Simulation summary

compound, space group, system, theory, remark, result, expt.
SbSeI (antimony selenoiodide), Pnma, "Te_I, doped with 8.33% tellurium", LDA, -, calculated widest band gap in the vicinity of the Fermi level 0.959 eV; calculated energy separation between the highest filled and lowest empty states 0.000 eV, "undoped SbSeI (Pnma): band gap = 1.7 eV (single crystal, indirect)"
In2Al2PAs3, Pmm2, "Sn substituting for In (next to 4 As), 1 in 8", HSE06, -, calculated widest band gap in the vicinity of the Fermi level 1.371 eV; calculated energy separation between the highest filled and lowest empty states 0.000 eV, -
Pb7SeTe6, I4/mmm, "V_Pb^{0} (site 2 of 4), 28-atom simulation cell, with respect to the elemental phases", r²SCAN+rVV10, doubtful: it includes the strain energy of another functional's geometry, E_form 2.06 eV, -
FeOsIn6, Pmn2_1, -, TM, -, 50th-percentile optical transition energy 2.310 eV, -
Hf2ZrTiSe8, P2, -, r²SCAN+D3(BJ), -, atomic volume 24.4 A^3/atom, -
TlSn2Br5, Fmmm, "Cd substituting for Tl, 1 in 4", B1WC, -, calculated energy separation between the highest filled and lowest empty states 1.319 eV; net spin magnetisation per cell 1 Bohr magnetons; largest on-site spin moment 0.346 Bohr magnetons, -
Ti4CoAg, P4/mmm, "neutral Ti vacancy (13-fold site), 24-atom cell", PBEsol, -, D(E) averaged from about 0.4 eV below to about 0.4 eV above EF 1.006 states/eV per atom; spin polarization near the Fermi level 0.19 %; net spin magnetisation per cell 0.701 Bohr magnetons; largest on-site spin moment 0.219 Bohr magnetons, -
Zr6CoSe2, P31m, "Co_Zr^{0} (14-fold site), supercell of 27 atoms", HSE06, -, spin polarization near the Fermi level 4.22 %; net spin magnetisation per cell 4.574 Bohr magnetons; largest on-site spin moment 1.937 Bohr magnetons, -
Zr2TiSe6, P-31m, "ultrathin sheet, 2 monolayers", r2SCAN, -, electron affinity 5.34 eV, -
TaNbMoAl9, Cm, -, MS-B86bl, -, D(E) averaged from about 0.4 eV below to about 0.4 eV above EF 0.234 states/eV per atom; spin polarization near the Fermi level 15.46 %; largest on-site spin moment 0.448 Bohr magnetons, -
Fe2AlGe, Pm-3m, -, PBEsol, -, D(E) averaged from about 0.4 eV below to about 0.4 eV above EF 0.915 states/eV per atom, -
ScFeSi, P4/nmm, -, PBEsol, -, atomic volume 15.1 A^3/atom, -
Cr4SnSe8, R-3m, -, PBEsol, -, D(E) averaged from about 0.4 eV below to about 0.4 eV above EF 0.504 states/eV per atom; spin polarization near the Fermi level 81.24 %; largest on-site spin moment 2.795 Bohr magnetons, -
Ti2InN, P6_3/mmc, "Sn_Ti, 1-in-16 replacement", r2SCAN, -, ΔE_sub 4.56 eV, -
Ti3VS8, Immm, -, r2SCAN, -, net magnetization 0.08 μB per atom, -
Sn2AsTe(11-20) slab, R3m, 8.2 Å thick, PBEsol, -, E_surf 0.44 J m-2, -
Cd2TaNbO7, Cm, -, optB88-vdW, -, effective mass of electrons 0.73 m_0, -
CaHI (calcium hydride iodide), -, "Sr_Ca in a sheet, doped with 25% strontium", r2SCAN, -, ionization energy 6.84 eV, -
Fe3Co2Ni(11-20) slab, P3m1, 3.7 Å thick, PBEsol, not the ground state, calculated energy gap 0.00 eV, -
Mg3Y3PtPd2(10-10) slab, P-62m, 12.6 Å thick, r²SCAN+SOC, -, D(E) averaged from about 0.2 eV below to about 0.2 eV above EF 0.784 states/eV per atom, -
V5RhPt4, P4/mmm, "(110) surface, 7.6 Å film", optB88-vdW, -, work function Φ 4.97 eV, -
SrPd2In(11-20) slab, R-3m, 11.5 Å thick, HSE12s+SOC, doubtful: it includes the strain energy of another functional's geometry, E_surf 0.88 J m-2, -
Ba2TiMoO6, I4/mmm, -, HSE06, -, D(E) averaged from about 0.4 eV below to about 0.4 eV above EF 0.289 states/eV per atom, -
YF3 (yttrium fluoride), Pm-3m, -, PBEsol, -, atomic volume 20.3 A^3/atom, YF3 (Pnma): volume = 11.96 Å³/atom (diffraction)